DFT results

Calculations on rhombohedral CoBrI (#160) with rev-vdW-DF2 yield a formation energy of -0.37 eV per atom.
Calculations on trigonal Pt<sub>2</sub>Se<sub>3</sub>Te (#164) ((0001)-plane biaxial strain: +2%, cell clamped out of plane) with r2SCAN+D3(BJ) yield a calculated band-gap energy of 0.00 eV.
With PBEsol, we obtain for orthorhombic GaInAsP (#25) a bulk elastic modulus of 67 GPa.
With vdW-DF-C09, we obtain for Cu2ZnSnO4 (P4mm) (remark: doubtful: it relaxed to a cell whose proportions differ from the given one's by over 8%) a calculated band-gap energy of 0.00 eV.
Calculations on monoclinic MgZnO<sub>2</sub> (magnesium zinc oxide) (#5) with PBEsol yield a V/N of 9.5 Å³ per atom.
Calculations on hexagonal TiSiC<sub>2</sub> (#186) with CHGNet 0.3.0 (machine-learned potential) (remark: without LO-TO splitting) yield a highest optical phonon frequency at Γ of 831 cm⁻¹.
With LDA, we obtain for orthorhombic CaGe<sub>2</sub> (calcium germanide) (#65) (remark: doubtful: it includes the strain energy of another functional's geometry) a total energy with respect to the P63mc structure of 101.1 meV/atom.
With rev-vdW-DF2, we obtain for MoSSe (P-6m2) a calculated E<sub>g</sub>^dir of 0.828 eV.
Calculations on CeLiBi (F-43m) with PBE yield a formation energy of -0.42 eV per atom.
With LDA, we obtain for orthorhombic Sn<sub>2</sub>GeSi (#25) ((001) in-plane biaxial strain of -0.5%) a calculated band-gap energy of 0.00 eV.
With HSE06@PBE, we obtain for cubic HgSO<sub>4</sub> (#216) (under 6 GPa) a calculated band-gap energy of 4.34 eV. In the lab, HgSO4 (Pmn21) at ambient pressure shows a band gap of 4.13 eV (298 K, UV-Vis-NIR transmittance).
Calculations on tetragonal VW<sub>4</sub>Si<sub>10</sub> (vanadium tungsten silicide) (#139) ((100) in-plane biaxial strain of -1%) with PET-OMAD-S (machine-learned potential) yield a V/N of 13.0 Å³ per atom.
With PBEsol, we obtain for orthorhombic Ta<sub>3</sub>Nb<sub>2</sub>N<sub>5</sub> (tantalum niobium nitride) (#38) ((001)-plane biaxial strain: +1%, cell clamped out of plane) an average DOS within approximately ±0.2 eV of the Fermi level of 0.058 states/eV per atom, an energy relative to the unstrained structure of 5.814 meV/atom and a mean in-plane normal stress in the tension-positive convention of 8.547 GPa.
Calculations on C15 Zn<sub>2</sub>Hf with PBEsol yield a volumetric mass density of 10.86 g/cm³, an average nearest-neighbor distance of 2.704 angstrom, a cell parameter a of 7.232 angstrom and an average nearest-neighbor distance at the 6-coordinate Zn site of 2.557 angstrom. In experiments on it, a = 7.32 Å (diffraction).
Calculations on tetragonal TiWRu<sub>2</sub> intermetallic (#123) ((001) in-plane biaxial strain of -1.5%) with PBEsol yield an average DOS within approximately ±0.2 eV of the Fermi level of 0.716 states/eV per atom and a ⟨v<sub>F</sub>⟩ of 4.701 10⁵ m/s.
With LAK, we obtain for TaSbO5 (I4mm) (remark: doubtful) an orientationally averaged effective hole mass (harmonic average) of 1.498 m0.